1. scandium titanium zinc nitride Sc₂TiZnN [P4/mmm]: r2SCAN K0 130 GPa
2. LiMn2F6 [P321]: r²SCAN+U magnetic moment per atom 1.00 Bohr magnetons per atom
3. SbSeCl₉ [C2/m]: r²SCAN+D4 formation energy per atom -0.72 eV atom⁻¹
4. AgC₂N₃ [P3₁21]: TASK calculated band gap 4.21 eV
5. rubidium sodium titanium oxide RbNaTiO₃ [C2/c]: r2SCAN ρ_calc 3.80 g/cm3, energy relative to the most stable decomposition products -29 meV atom⁻¹, atomization energy per atom 5.17 eV atom⁻¹
6. monoclinic FeNbO₄ [P2/c]: PBE mean atomic volume 11.2 Å³/atom; vs measured: volume 10.82 Å³/atom (diffraction)
7. magnesium gold fluoride MgAuF₇ [Imma]: r2SCAN ΔE for F₂ release 1.11 eV per molecule, first-step weight loss due to F₂ release 10.7 %
8. YIr₂In intermetallic [Fm-3m]: r2SCAN mean atomic volume 18.2 Å³/atom
9. manganese beryllium silicide Mn₂BeSi₃ [P4mm]: r2SCAN ρ_calc 5.34 g/cm3, atomization energy per atom 4.32 eV atom⁻¹
10. vanadium fluoride VF₃ [P4₂/mnm]: r2SCAN ρ_calc 3.64 g/cm3, energy relative to the most stable decomposition products 54 meV atom⁻¹, atomization energy per atom 5.06 eV atom⁻¹; vs measured: VF3 (R-3c): cohesive energy 5.09 eV per atom (heats of formation); VF3 (hexagonal, R-3c): density 3.363 g/cm³
11. FeSbTe [P2₁/c]: r²SCAN+rVV10 magnetic moment per atom 0.00 Bohr magnetons per atom
12. Ga₃PSe₃ [Cm]: HSE06 calculated band gap 1.83 eV
13. LaCo3B2 [P6/mmm]: r2SCAN ρ_calc 8.23 g/cm3, energy relative to the most stable decomposition products 96 meV atom⁻¹, atomization energy per atom 5.35 eV atom⁻¹, electronic density of states at the Fermi level N(EF) 0.34 per eV per atom
14. LaAgAu intermetallic [Imm2]: r2SCAN mean atomic volume 24.2 Å³/atom
15. Ho₅In₃ intermetallic [Cmmm]: PBEsol formation energy per atom -0.37 eV atom⁻¹
16. Ga2SnSe3 [P3m1]: r²SCAN+rVV10 ρ_calc 5.07 g/cm3, energy relative to the most stable decomposition products 45 meV atom⁻¹, atomization energy per atom 3.50 eV atom⁻¹
17. Pt2SBr2 [I-4m2]: r2SCAN electronic dielectric permittivity εel (r2SCAN meta-GGA) 7.73
18. NbCo2Rh5 [P4/mmm]: r2SCAN calculated band gap 0.00 eV
19. Sc6ZnAlO2 [Fm-3m]: PBE mean atomic volume 16.8 Å³/atom
20. niobium iridium germanide NbIrGe [Pnma]: r2SCAN ρ_calc 12.71 g/cm3, atomization energy per atom 6.40 eV atom⁻¹, electronic density of states at the Fermi level N(EF) 0.197 per eV per atom
21. technetium phosphide TcP₄ [P-1]: r2SCAN magnetic moment per atom 0.00 Bohr magnetons per atom
22. Mn2NCl [R-3m]: PBE mean atomic volume 13.6 Å³/atom
23. indium gallium nitride InGaN₂ [I-42d]: HSE06 calculated band gap 1.50 eV; vs measured: In0.5Ga0.5N (alloy, wurtzite, P63mc): band gap 1.75 eV (film, 295 K, optical absorption)
24. bismuth zinc palladium oxide BiZnPd₂O₆ [Cccm]: r²SCAN+rVV10 magnetic moment per atom 0.00 Bohr magnetons per atom